Computed values

| crystal | space group | system | method | remark | calculated band gap [eV] | measured |
|---|---|---|---|---|---|---|
| LiSc2Ga2 | P4/mbm | (100) surface, 6.9 Å film | DFT (PBE) | - | 0.00 | - |
| ordered Ga0.8Al0.2P | - | thin film exposing the (100) face, ~9 Å thick ({310} of the parent cubic lattice), outermost Ga replaced by B | PBE0@PBE | - | 2.20 | - |
| VSe | - | thin film exposing the (11-20) face, roughly 7 Å in thickness, outermost Se sites occupied by S | DFT (PBE) | - | 0.00 | - |
| orthorhombic HInO2 | Pmn2_1 | (100) slab, 4.9 Å slab | DFT-LDA | - | 1.56 | HInO2 (Pmn21): optical gap 3.7 eV (at an unstated temperature, by diffuse reflectance, on a powder) |
| rhombohedral ordered Ge0.75Si0.25 | R3m | (11-20) slab, film thickness: 6.0 Å, termination: H | HSE06@PBE | - | 2.11 | - |
| trigonal HfSeTe | P3m1 | nanosheet, layer number N = 1 | LDA+SOC | - | 0.00 | - |
| Na4Zn4SiCSe2 | I4mm | - | HSE06@PBE | - | 1.51 | - |
| tetragonal Sr2CaMgF8 | I4/mmm | - | GW (G0W0 from PBE) | - | 9.53 | - |
| monoclinic TiSnS2Se2 | C2/m | - | r2SCAN meta-GGA | - | 0.00 | - |
| trigonal Pb6S5Se | P-3m1 | (10-10) slab, 10.9 Å slab | HSE06 hybrid DFT | - | 1.28 | - |
| CaSb2 | P21/m | - | PBE+D3(BJ) | - | 0.00 | band gap 0 eV (a metal, no gap) |
| CdZnSSe | P3m1 | - | PBE0@PBE | - | 2.76 | Cd0.5Zn0.5S0.5Se0.5 (wurtzite, P63mc): band gap 2.45 eV (film, 300 K, optical transmission) |
| HfTi3N2 | Amm2 | (010) surface, 6.9 Å film | rev-vdW-DF2 | - | 0.00 | - |
| tetragonal BaSrBiCl | P4/mmm | (110) slab, 9.9 Å slab | HSE06 hybrid DFT | - | 0.92 | - |
| orthorhombic TiPdSi2 | Pmc2_1 | (010) slab, 4.8 Å slab | DFT (PBEsol) | - | 0.18 | - |
| orthorhombic GeSe | - | nanosheet, 3-layer slab | HSE06 hybrid DFT | - | 1.42 | GeSe (Pnma): band gap 1.26 eV (nanostructure, 4 layers, diffuse reflectance) |
| cubic ordered Sc0.75In0.25N | P-43m | - | PBE0 | - | 4.03 | - |
| orthorhombic Ga3PAsSb | Imm2 | (010) slab, 4.1 Å slab | WC | - | 0.91 | - |
| orthorhombic ZrSe2 | Pca2_1 | (100) slab, 10.0 Å slab | HSE06@PBE | - | 1.65 | bulk ZrSe2 (P-3m1): band gap 1.12 eV (single crystal, optical absorption) |
| rhombohedral ordered Cd0.5Zn0.5O | R3m | (11-20) slab, 6.9 Å slab | DFT (PBE) | - | 0.91 | - |
| orthorhombic Ge2N2O | Cmc2_1 | (010) slab, 5.8 Å slab | PBE+D3(BJ) | - | 1.42 | - |
| monoclinic RbFeS2 | C2/c | (001) slab, 9.5 Å slab | DFT (PBEsol) | doubtful: the gap is so narrow that the bands may be crossed or inverted | 0.14 | - |
| rhombohedral InBP2 | R3m | (11-20) slab, 5.4 Å slab | DFT (PBEsol) | - | 0.19 | - |
| berlinite AlPO4 | P3_121 | - | DFT (PBEsol) | - | 5.56 | AlPO4 (phase not stated): optical gap 8.1 eV |